{"formula": "TlSCN", "sg": "Pbcm", "xc": "r2SCAN meta-GGA", "remark": "without LO-TO splitting", "highest-frequency Γ mode without LO–TO splitting [cm^-1]": 2055}
{"formula": "Zn₂P₂S₆", "sg": "C2/m", "xc": "r2SCAN+D4", "remark": "without LO-TO splitting", "highest-frequency Γ mode without LO–TO splitting [cm^-1]": 567, "experiment": "highest zone-centre phonon 577.8 cm⁻¹ (295 K, Raman)"}
{"formula": "SrAcAlO₄", "sg": "Cmcm", "xc": "r2SCAN meta-GGA", "remark": "without LO-TO splitting", "highest-frequency Γ mode without LO–TO splitting [cm^-1]": 714}
{"formula": "SnP₂S₆", "sg": "C2", "xc": "r2SCAN+rVV10", "remark": "without LO-TO splitting", "highest-frequency Γ mode without LO–TO splitting [cm^-1]": 606}
{"formula": "Ba₃WO₅Cl₂", "sg": "Amm2", "xc": "r2SCAN+rVV10", "remark": "without LO-TO splitting", "highest-frequency Γ mode without LO–TO splitting [cm^-1]": 956}
{"formula": "SrHfS₃", "sg": "Pnma", "xc": "r2SCAN+rVV10", "remark": "without LO-TO splitting", "highest-frequency Γ mode without LO–TO splitting [cm^-1]": 368}
{"formula": "SrCaZr2O6", "sg": "P21/m", "xc": "r2SCAN meta-GGA", "remark": "without LO-TO splitting", "highest-frequency Γ mode without LO–TO splitting [cm^-1]": 778}
{"formula": "Tl3SrCl5", "sg": "Cm", "xc": "r2SCAN+rVV10", "remark": "without LO-TO splitting", "highest-frequency Γ mode without LO–TO splitting [cm^-1]": 185}
{"formula": "BaHSI", "sg": "P6₃mc", "xc": "r2SCAN+rVV10", "remark": "without LO-TO splitting", "highest-frequency Γ mode without LO–TO splitting [cm^-1]": 2685}
{"formula": "KBeBO3", "sg": "P63/m", "xc": "r2SCAN+rVV10", "remark": "without LO-TO splitting", "highest-frequency Γ mode without LO–TO splitting [cm^-1]": 1269}
{"formula": "Ac₂Hf₃O₉", "sg": "P3̄c1", "xc": "r2SCAN meta-GGA", "remark": "without LO-TO splitting", "highest-frequency Γ mode without LO–TO splitting [cm^-1]": 848}
{"formula": "Ba₃ZnO₄", "sg": "R3m", "xc": "r2SCAN meta-GGA", "remark": "without LO-TO splitting", "highest-frequency Γ mode without LO–TO splitting [cm^-1]": 532}
{"formula": "Ca₄MgSi₂N₆", "sg": "Fddd", "xc": "r2SCAN meta-GGA", "remark": "without LO-TO splitting", "highest-frequency Γ mode without LO–TO splitting [cm^-1]": 939}
{"formula": "CsIn(CO₃)₂", "sg": "R3̄", "xc": "HSE06 hybrid DFT", "remark": "without LO-TO splitting", "highest-frequency Γ mode without LO–TO splitting [cm^-1]": 1452}
{"formula": "LiNbF₆", "sg": "R3̄", "xc": "r2SCAN+rVV10", "remark": "without LO-TO splitting", "highest-frequency Γ mode without LO–TO splitting [cm^-1]": 685}
{"formula": "K2PtF6", "sg": "P-3m1", "xc": "r2SCAN meta-GGA", "remark": "without LO-TO splitting", "highest-frequency Γ mode without LO–TO splitting [cm^-1]": 594}